First-principles data

At the RPBE level, AuAg2Bi2 [Cmce, orthorhombic] ((100) biaxial strain, ε = +1.2%) (remark: doubtful) shows a density of states within about 0.2 eV of the Fermi level of 0.427 states/eV per atom.
As measured, TaC (Fm-3m) has a volume of 11.04 Å³/atom (diffraction). According to PET-MAD-S 1.6 (machine-learned potential), TaC [R3m, rhombohedral] has a volume of 14.0 Å³/atom.
According to PET-OMat-S (machine-learned potential), Ti2WMoAl12 [P4/mmm] (remark: without LO-TO splitting) has a highest zone-center phonon of 366 cm-1.
According to DFT (PBE), a sheet of MoSSe (remark: doubtful) has a work function of 5.09 eV.
In the lab, Ag (Fm-3m) shows a bulk modulus of 101 GPa. At the GFN1-xTB (tight binding) level, Ag [Fm-3m] shows a bulk modulus of 112 GPa.
At the DFT (PBEsol) level, BiIn3O6 [R3, rhombohedral] ((0001) biaxial strain, ε = -1%) shows an electron effective mass of 0.77 m_e.
According to revPBE+D3, MgBr2 [R-3m, rhombohedral] has a bulk modulus of 28 GPa.
Measurements on unstrained S (Fddd) find a volume of 25.52 Å³/atom (diffraction). At the r²SCAN+D4 level, S [P3221] (+1.5% biaxial strain in the (0001) plane) shows a volume of 24.8 Å³/atom.
At the PBE+D3(BJ) level, SnMoSe2Te2 [P3m1, trigonal] shows a density of 7.036 g/cm³, a mean distance to the nearest neighbour of 2.740 Å, a lattice constant a of 3.505 Å, a lattice constant c of 13.93 Å and a mean distance from the Sn site to its 6 nearest neighbours of 2.950 Å.
At the DFT (r2SCAN) level, vacancy-ordered double perovskite Cs2TeCl6 ((001) biaxial strain, ε = +1%) (remark: doubtful) shows a hole mass (harmonic mean over directions) of 2.537 m_e.
According to DFT (LDA), Pd2NiCd [Pmm2, orthorhombic] (ferromagnetic (010) planes stacked antiferromagnetically) has a largest spin moment on one atom of 0.000 μB and an energy relative to the ferromagnetic start of 4.08 meV per Ni atom.
In the lab, FePt (P4/mmm) shows an ordered moment of 2.8 μB (for Fe). According to SCAN, FePt [Pm-3m] (remark: not the ground state) has a density of states within about 0.2 eV of the Fermi level of 1.027 states/eV per atom, a mean Fermi velocity of 3.871 10⁵ m/s, a spin polarisation near the Fermi level of -72.15 % and a largest spin moment on one atom of 3.253 μB.
Measurements on unstrained AlSb (F-43m) find a smallest direct gap of 2.2 eV. According to GW (G₀W₀@LDA), wurtzite AlSb [P63mc] (-1.5% biaxial strain in the (0001) plane) has a calculated smallest direct gap of 1.617 eV.
According to PET-MAD-S 1.6 (machine-learned potential), HfMn2 [P63/mmc] (-1% biaxial strain in the (11-20) plane) has an energy relative to the unstrained cell of 1.573 meV/atom and a mean in-plane stress, positive in tension of -1.728 GPa.
According to PBE+D4, Al2Se3 [R3, rhombohedral] ((0001) biaxial strain, ε = +0.75%) has a hole mass (harmonic mean over directions) of 1.185 m_e, an energy relative to the unstrained cell of 0.806 meV/atom and a mean in-plane stress, positive in tension of 0.710 GPa.
According to DFT (PBE), Zr3SnO8 [I-42m, tetragonal] has a volume of 11.7 Å³/atom.